Simulation summary

Formula  Symmetry  Case  Method  Remark  top zone-centre optical mode [cm⁻¹]  observed
trigonal Mg6 S5 Te1  P3m1  -  PET-OMat-S (machine-learned potential)  without LO-TO splitting  384  -
fluorite-type strontium chloride  -  -  PBEsol  without LO-TO splitting  180  -
trigonal Mo2 Ni1  P-3m1  -  PBEsol  without LO-TO splitting  238  -
half-Heusler yttrium platinum bismuthide  -  uniaxial strain ∥ [111]: -1%  PBE  without LO-TO splitting  157  -
cubic boron nitride  F-43m  -  PBE  without LO-TO splitting  1026  highest zone-centre phonon 1055 cm⁻¹ (zinc blende, UV Raman)
rhombohedral potassium niobate  -  under 2 GPa  PW91  without LO-TO splitting  573  KNbO3 (R3m) at ambient pressure: highest zone-centre phonon 600 cm⁻¹ (A1(TO) frequency)
hexagonal Ag1 Cs5 Se3  P-62m  -  PET-OMat-S (machine-learned potential)  without LO-TO splitting  140  -
trigonal C2 Ge1 Si3  P3m1  -  PET-MAD-S 1.6 (machine-learned potential)  without LO-TO splitting  801  -
orthorhombic BST50  Amm2  (001) plane strained biaxially by +2.4%  SevenNet-l3i5+D3(BJ) (machine-learned potential)  without LO-TO splitting  633  -
cubic Cu1 Ni2 Ti1  Fm-3m  -  PET-OMat-S (machine-learned potential)  without LO-TO splitting  253  -
rhombohedral Al4 Ni3 Pt1  R3  -  PET-OMat-S (machine-learned potential)  without LO-TO splitting  382  -
monoclinic Ge1 Nb1 Si1 Ti1  Pm  -  SevenNet-0 (machine-learned potential)  without LO-TO splitting  341  -
hexagonal osmium  P63/mmc  -  SevenNet-l3i5 (machine-learned potential)  without LO-TO splitting  193  -
MnNbO4  P2/c  -  CHGNet 0.3.0 (machine-learned potential)  not the ground state; without LO-TO splitting  700  -
Lu2O3  Ia-3  -  r2SCAN+D3(BJ)  without LO-TO splitting  621  highest zone-centre phonon 612 cm⁻¹ (Raman)
wurtzite AlSb  P63mc  -  PBEsol  without LO-TO splitting  320  AlSb (F-43m): highest zone-centre phonon 319 cm⁻¹ (infrared reststrahlen reflectivity)